First-principles data

GaAl₃O₆ (R3, no. 146) / G0W0@r2SCAN / calculated E_g^QP (G₀W₀) 8.12 eV; vs measured: GaAl3O6 (alloy, R-3c): band gap 7.88 eV (film, XPS energy-loss onset)
Rb4Ca3WO8 (P63/mmc) / G0W0@r2SCAN / calculated E_g^QP (G₀W₀) 4.54 eV
Na₇LiPt₈As₈S₁₆ (P1, no. 1), against: InP / G0W0@r2SCAN / calculated E_g^QP (G₀W₀) 2.62 eV
Ba₂HfO₄ (I4/mmm, no. 139) / G0W0@r2SCAN / calculated E_g^QP (G₀W₀) 5.32 eV
stillwellite-type barium borophosphate / G0W0@r2SCAN / calculated E_g^QP (G₀W₀) 9.01 eV
Sb₂(PO₄)₂(P₂O₇) (P3̄, no. 147) / G0W0@r2SCAN / calculated E_g^QP (G₀W₀) 4.93 eV
MgGaAlO₄ (Imma, no. 74), against: water / G0W0@r2SCAN / calculated E_g^QP (G₀W₀) 6.57 eV
KNaGa2Ti4O12 (C2/c) / G0W0@r2SCAN / calculated E_g^QP (G₀W₀) 5.40 eV
hexagonal cadmium telluride / G0W0@r2SCAN / calculated E_g^QP (G₀W₀) 1.85 eV; vs measured: CdTe (P63mc): band gap 1.47 eV (film, UV-Vis absorption)
Al₂TeO₆ (P4₂/mnm, no. 136) / G0W0@r2SCAN / calculated E_g^QP (G₀W₀) 5.35 eV
aluminium arsenate (I4₁md, no. 109) / G0W0@r2SCAN / calculated E_g^QP (G₀W₀) 3.80 eV
Ta₄V₂Re₄O₂₉ (C2, no. 5) / G0W0@r2SCAN / calculated E_g^QP (G₀W₀) 3.05 eV
Sm6Ge3Se14 (P3) / G0W0@r2SCAN (remark: 4f levels left out) / calculated E_g^QP (G₀W₀) 1.94 eV
Ta₂W₂O₁₁ (R3̄m, no. 166) / G0W0@r2SCAN / calculated E_g^QP (G₀W₀) 4.82 eV
LiTlBa₂Mg₄W₂O₈(PO₄)₄ (R3, no. 146) / G0W0@r2SCAN / calculated E_g^QP (G₀W₀) 4.70 eV
NaNbF6 (R-3) / G0W0@r2SCAN / calculated E_g^QP (G₀W₀) 10.14 eV